Calculated properties

compound & space group & system & functional & remark & result & lab value \\
\hline
clinopyroxene CaFeSi2O6 & - & -1.5% uniaxial deformation along [001] & PBEsol+U & - & magnetic moment 0.4 Bohr magnetons per atom & - \\
rhombohedral BiAlO3 & - & starting from the R3c structure & GGA-PBEsol & - & structural energy difference relative to the Pm-3m form -58.62 meV atom⁻¹ & - \\
Li3CuB4C4 & P2/m & +1.5% uniaxial strain along [001] & GGA-PBE & - & strain-induced change in total energy 0.298 meV atom⁻¹; uniaxial tensile stress (negative in compression) 0.965 GPa & - \\
rhombohedral MgZrSb2 & R-3m & using the MgZrBi2 cell parameters & LDA & - & density of states within about 0.2 eV of the Fermi energy 0.381 states/eV per atom; mean Fermi velocity ⟨v_F⟩ 5.103 10⁵ m/s & - \\
orthorhombic La3ReO8 & Cmcm & ε = +1% along [100], all other strain components zero & GGA-PBEsol & - & strain-induced change in total energy 0.787 meV atom⁻¹; uniaxial tensile stress (negative in compression) 2.251 GPa & - \\
monoclinic Sc5AlN6 & Cm & using the Ga5AlN6 cell parameters & HSE & - & calculated band gap 2.8 eV & - \\
BaTiO3 & Amm2 & -1% biaxial strain in the (001) plane & GGA-PBE & - & lattice parameter a 3.942 Å; b-axis lattice constant 5.749 Å; c-axis length 5.890 Å; ρ_calc 5.801 g/cm3; avg. NN distance r_NN 2.067 Å; shortest O nearest-neighbour distance 1.850 Å & BaTiO3 (Amm2): a = 3.983, b = 5.675, c = 5.695 Å (diffraction, on the paper's own axes); unstrained BaTiO3 (perovskite, P4mm): density = 6.02 g/cm³ \\
tetragonal ScSbGe2Te2 & P4mm & +1% equibiaxial strain in (001) & GGA-PBEsol & - & volume 23 Å^3/atom & - \\
LiSbS2 & Pmmm & at 2 GPa & GGA-PBE & - & density of states within about 0.2 eV of the Fermi energy 0.357 states/eV per atom; mean Fermi velocity ⟨v_F⟩ 5.201 10⁵ m/s & - \\
orthorhombic Tl2Co2Si2O7 & Ama2 & - & r²SCAN & - & largest atomic spin magnetic moment 2.650 Bohr magnetons & - \\
monoclinic GeSi2O6 & C2 & using the ZrSi2O6 cell parameters & GGA-PBEsol & doubtful & reciprocal of the direction-averaged inverse hole effective mass 3.211 mₑ & - \\
B2 RuSi & - & +3.6% shear deformation between [001] and [110] & LDA & doubtful & density of states within about 0.2 eV of the Fermi energy 0.116 states/eV per atom & - \\
orthorhombic Ge2SbS2I3 & Cmcm & at 0.5 GPa & rev-vdW-DF2 & - & CBM effective mass 0.21 mₑ & - \\
orthorhombic ScB3N4 & Amm2 & - & rVV10 & - & ρ_calc 2.738 g/cm3; avg. NN distance r_NN 1.551 Å; lattice parameter a 2.674 Å; b-axis lattice constant 11.78 Å; c-axis length 10.28 Å; average nearest-neighbor distance at the 3-coordinate Sc site 1.856 Å & - \\
monoclinic HfSe2 & P2_1/c & -1% equibiaxial strain in (100) & PET-OMAD-S (machine-learned potential) & - & strain-induced change in total energy 1.787 meV atom⁻¹; avg. in-plane stress (+ = tension) -1.223 GPa & - \\
Al3PAsSb & P3m1 & - & GGA-PBEsol & - & volume 24 Å^3/atom & - \\
ScGaAl2N4 & P-42m & - & GGA-PBEsol & - & lattice parameter a 4.511 Å; c-axis length 4.563 Å; ρ_calc 4.017 g/cm3; avg. NN distance r_NN 1.938 Å & - \\
MgInAlO4 & Imma & -2.25% biaxial strain in the (001) plane & r²SCAN & - & CBM effective mass 0.33 mₑ & - \\
orthorhombic Hf3TiN4 & Pmm2 & - & vdW-DF & doubtful & density of states within about 0.2 eV of the Fermi energy 0.287 states/eV per atom & - \\
orthorhombic Hf2TiCN2 & Imm2 & using the Hf2ZrCN2 cell parameters & LDA & - & density of states within about 0.2 eV of the Fermi energy 0.348 states/eV per atom & - \\
orthorhombic FeMnB2 & Amm2 & - & SevenNet-0 (machine-learned potential) & - & compression modulus 231 GPa & - \\
tetragonal CdHgBr2I2 & P-4m2 & +3% equibiaxial strain in (001) & MACE-MPA-0+D3(BJ) (machine-learned potential) & - & volume 37 Å^3/atom & - \\
cubic Na3As & Fm-3m & -1.5% uniaxial deformation along [110] & optB88-vdW & - & calculated minimum direct band gap 0.231 eV & - \\
polar orthorhombic ZrO2 & - & - & GGA-PBEsol & - & reciprocal of the direction-averaged inverse hole effective mass 1.930 mₑ & - \\